Computed values

According to r2SCAN meta-GGA, Sr2Co2O5 (Ima2) (remark: the magnetic order is undecided) has a largest atomic magnetic moment of 2.67 Bohr magnetons, a saturation magnetic polarisation Js of 0.09 T, an unsigned degree of spin polarisation at EF of 58 % and an energy of the lowest non-ferromagnetic order relative to the ferromagnetic state of -71 meV per magnetic atom. Experimentally, it has an ordered moment of 3.12 μB (for Co, give or take 0.13, the larger of two, on the octahedral site, at 10 K, by neutron diffraction, on a powder).